Task: estimate the PBE result for Se1 Sn1 Te1 Zn1 [R3m, #160].
Answer: density 5.602 g/cm³, mean distance to the nearest neighbour 2.738 Å, lattice constant a 4.235 Å, lattice constant c 44.74 Å and mean distance from the Zn site to its 3 nearest neighbours 2.546 Å

Task: estimate the PET-OMAD-S (machine-learned potential) result for Pd2GeSi [P21] (remark: doubtful: it relaxed to a cell whose proportions differ from the given one's by over 8%; without LO-TO splitting).
Answer: highest zone-center phonon frequency 330 cm⁻¹

Q: What does PBEsol give for N3 Ta1 W2 [Amm2, #38] (biaxially strained by +3% in the (100) plane, cell otherwise fixed)?
A: The density of states within about 0.2 eV of the Fermi level is 0.493 states/eV per atom, the energy relative to the unstrained cell is 47.07 meV/atom and the mean in-plane stress, positive in tension is 22.89 GPa.

Q: What does LDA give for HgGeSeTe [P4/mmm] (on the lattice of HgSnSeTe)?
A: The density of states within about 0.2 eV of the Fermi level is 0.322 states/eV per atom and the mean Fermi velocity is 6.004 10⁵ m/s.

In the lab, ScPO4 (I41/amd) shows an optical gap of 7.0 eV (single crystal, excitonic).
Q: What does HSEsol give for ScPO4 (scandium orthophosphate) [I-4, #82]?
A: The calculated band gap is 6.80 eV.

When CoSi2 (Fm-3m) is measured, the bulk modulus is 158 GPa (298 K, 660 Å film on Si(100), from fitted C11 and C12, Brillouin scattering).
Task: estimate the PBEsol result for CaF2-type cobalt disilicide.
Answer: bulk modulus 195 GPa

Q: What does r2SCAN give for CsCl-type PdLi [Pm-3m, #221] (-1% (001) biaxial strain) (remark: without LO-TO splitting)?
A: The highest zone-center phonon frequency is 396 cm⁻¹.

Task: estimate the TPSS result for O4 Ru1 V1 [Cmmm, #65] (+0.5% (001) biaxial strain).
Answer: density of states within about 0.2 eV of the Fermi level 0.534 states/eV per atom